1. ordered Mg$_{0.5}$Cd$_{0.25}$Zn$_{0.25}$Se (11$\bar{2}$0) surface (space group P3m1), 4.2 Å thick film: DFT (PBEsol) calculated smallest direct gap 2.709 eV
2. ZnIn2S4 (space group R3m), sheet, 1 layer: HSE06+D3(BJ) calculated smallest direct gap 0.177 eV; vs expt.: ZnIn2S4 (hexagonal layered, P63mc): band gap 2.88 eV (few layers, 20 layers, optical absorption)
3. ordered Sn$_{0.4}$Ge$_{0.6}$Se$_{0.2}$Te$_{0.8}$ (100) surface (space group Imm2), 8.4 Å thick film: DFT (r2SCAN) calculated smallest direct gap 0.413 eV
4. Cs2SrPb2Se4 (space group C2/m), (100) surface, 8.3 Å film: hybrid DFT (HSE06) calculated smallest direct gap 2.259 eV
5. TlCaI$_{3}$ (space group P2$_{1}$/m), two-dimensional structure, 2L: r2SCAN+rVV10 calculated smallest direct gap 3.562 eV
6. CdZrF6 (space group Fm-3m), (001) surface, 16.9 Å film: r2SCAN+rVV10 calculated smallest direct gap 6.495 eV
7. ordered Mg$_{0.25}$Cd$_{0.25}$Zn$_{0.5}$Te (space group P3m1): DFT (PBEsol) calculated smallest direct gap 1.094 eV
8. SnCdO$_{3}$ (010) surface (space group P2$_{1}$/m), 8.1 Å thick film: SG4 calculated smallest direct gap 0.884 eV; vs expt.: bulk SnCdO3 (Pnma): band gap 3.0 eV (powder)
9. ordered InP$_{0.5}$As$_{0.5}$ (100) surface (space group Pca2$_{1}$), 10.9 Å thick film: HISS calculated smallest direct gap 1.317 eV
10. Mg2GeSiO6 (space group P21/c), (010) surface, 7.6 Å film: PBEsol+D3(BJ) calculated smallest direct gap 2.785 eV
11. Al$_{2}$GaAs$_{3}$ (11$\bar{2}$0) surface (space group P3m1), 4.0 Å thick film: PBEsol+D3(BJ) calculated smallest direct gap 1.914 eV
12. MoO$_{2}$Cl$_{2}$ (space group Pmc2$_{1}$), two-dimensional structure, 1 layer thick: HISS+SOC calculated smallest direct gap 3.779 eV
13. BiNO$_{4}$ (space group Aem2), two-dimensional structure, 2L: DFT-LDA calculated smallest direct gap 2.689 eV
14. Sn$_{2}$Pb$_{3}$S$_{3}$Se$_{2}$ (space group I4mm): WC calculated smallest direct gap 0.294 eV
15. GaSiO3 (space group P-31m): HSEsol calculated smallest direct gap 5.326 eV
16. RbSrCl3 (space group Pnma), (001) surface, 11.4 Å film: hybrid DFT (HSE06) calculated smallest direct gap 5.880 eV
17. Bi$_{2}$PbPo$_{4}$ (space group R$\bar{3}$m), two-dimensional structure, 2L: rVV10 calculated smallest direct gap 0.347 eV
18. Mg$_{2}$Si (010) surface (space group Pnma), 4.2 Å thick film: DFT (PBEsol) (remark: doubtful: the gap is so narrow that the bands may be crossed or inverted) calculated smallest direct gap 0.120 eV; vs expt.: bulk Mg2Si (Fm-3m): smallest direct gap 2.17 eV
19. ordered Mg$_{0.25}$Zn$_{0.75}$S$_{0.25}$Se$_{0.75}$ (11$\bar{2}$0) surface (space group P3m1), 7.9 Å thick film: hybrid DFT (HSE06) calculated smallest direct gap 3.401 eV
20. Mg3Hf2TiN6, (100) film, about 13 Å thick (on the ordered crystal's own axes): GW (G0W0 from r2SCAN) calculated smallest direct gap 2.438 eV
21. K$_{2}$FrAs (space group Fm$\bar{3}$m): HISS calculated smallest direct gap 1.387 eV
22. Pb5HgTe6 (space group C2/m), (010) surface, 20.3 Å film: HISS calculated smallest direct gap 0.870 eV
23. ordered In$_{0.4}$Ga$_{0.4}$Al$_{0.2}$Sb (100) surface (space group I$\bar{4}$m2), 6.7 Å thick film: hybrid DFT (HSE06) calculated smallest direct gap 0.778 eV
24. ordered WS$_{1.5}$Se$_{0.5}$ (space group P2$_{1}$/m), two-dimensional structure, 2L: HSEsol calculated smallest direct gap 2.206 eV